Computed values

Measurements on unstrained CdGa2Se4 (I-4) find a smallest direct gap of 2.43 eV (optical absorption). We ran HSE on defect chalcopyrite CdGa2Se4 (space group I-4) (+1.5% biaxial strain in the (001) plane) and found that its calculated smallest direct gap is 2.392 eV.
When Ba2ZnTeO6 (space group Fm-3m) is calculated with HSE, the calculated smallest direct gap is 1.996 eV.
When Ga<sub>5</sub>InN<sub>6</sub> (space group P2/m) (lattice fixed to that of Sc<sub>5</sub>InN<sub>6</sub>) is calculated with GGA-PBE (remark: doubtful: the gap is so narrow that the bands may be crossed or inverted), the calculated smallest direct gap is 0.506 eV.
We ran PBE+D3 on bayerite H3AlO3 (space group P21/c) (-3% biaxial strain in the (100) plane) and found that its calculated smallest direct gap is 5.868 eV.
We ran GGA-PBE on a sheet of MgPbO2 and found that its calculated smallest direct gap is 3.276 eV.
When Lu<sub>3</sub>AlO<sub>6</sub> (space group Pm) is calculated with GGA-PBE, the calculated smallest direct gap is 2.136 eV.
As measured, BN (hexagonal (layered), P63/mmc) has a smallest direct gap of 6.42 eV (film, 300 K, photocurrent excitation spectroscopy). We ran HSEsol on w-BN (space group P63mc) (+2% biaxial strain in the (0001) plane) and found that its calculated smallest direct gap is 9.481 eV.
When Bi2InGaO6 (space group P-6m2) (at 6 GPa) is calculated with SCAN, the calculated smallest direct gap is 2.241 eV.
We ran HSE06@PBE on rhombohedral KNbO<sub>3</sub> (uniaxial [11-20] strain of +2%, laterally clamped) and found that its calculated smallest direct gap is 4.969 eV.
When SnGeO<sub>4</sub> (space group P2/c) is calculated with B3LYP, the calculated smallest direct gap is 3.821 eV.
When TaNbO<sub>5</sub> (space group I4mm) is calculated with GGA-PBE, the calculated smallest direct gap is 1.348 eV.
When Rb<sub>2</sub>AuAlF<sub>6</sub> (space group Fm-3m) is calculated with GW (G0W0@PBEsol), the calculated smallest direct gap is 4.370 eV.
When YTaO4 (C2/c) at ambient pressure is measured, the optical gap is 5.0 eV (single crystal, absorption edge from Tauc plots of polarized transmittance). When YTaO<sub>4</sub> (space group P-4m2) (pressure: 4 GPa) is calculated with GW (G0W0@PBE), the calculated smallest direct gap is 4.080 eV.
When an isolated sheet of Bi<sub>4</sub>O<sub>3</sub>Se<sub>3</sub> is calculated with PBE0@PBE, the calculated smallest direct gap is 2.099 eV.
Experimentally, HgTe (zincblende, F-43m) at ambient pressure has a band gap of 0.0 eV (298 K, zero-gap, direct). We ran GLLB-SC on HgTe (space group P3221) (at 2 GPa) and found that its calculated smallest direct gap is 1.008 eV.
As measured, CdTe (P63mc) has a band gap of 1.47 eV (film, UV-Vis absorption). When wurtzite CdTe (space group P6<sub>3</sub>mc) is calculated with optB86b-vdW, the calculated smallest direct gap is 0.723 eV.
When Cd7S3Se2Te2 (space group Imm2) (-0.5% biaxial strain in the (010) plane) is calculated with PBE+D3(BJ), the calculated smallest direct gap is 0.432 eV.
We ran HSE06@PBE on CsAlMo<sub>2</sub>O<sub>8</sub> (space group P-3m1) and found that its calculated smallest direct gap is 5.745 eV.
When Al<sub>4</sub>P<sub>2</sub>AsSb (space group R3m) is calculated with r²SCAN0, the calculated smallest direct gap is 2.222 eV.
When Pb2ZrTiO6 (space group Fm-3m) is calculated with r²SCAN0, the calculated smallest direct gap is 5.037 eV.
We ran DFT-LDA on ottemannite Sn<sub>2</sub>S<sub>3</sub> (space group Pnma) (+3% (010) biaxial strain, out-of-plane dimension fixed) and found that its calculated smallest direct gap is 0.695 eV.
When AlB<sub>3</sub>N<sub>4</sub> (space group P-43m) (+1.5% strain applied along the [111] axis) is calculated with HSE06@PBE, the calculated smallest direct gap is 4.936 eV.
When WMo3S7Te (space group P3m1) (-1% biaxial strain in the (0001) plane) is calculated with HSE06@PBE, the calculated smallest direct gap is 1.618 eV.
When Cd<sub>3</sub>ZnS<sub>4</sub> (space group P-43m) (pressure: 6 GPa) is calculated with DFT-LDA, the calculated smallest direct gap is 1.357 eV.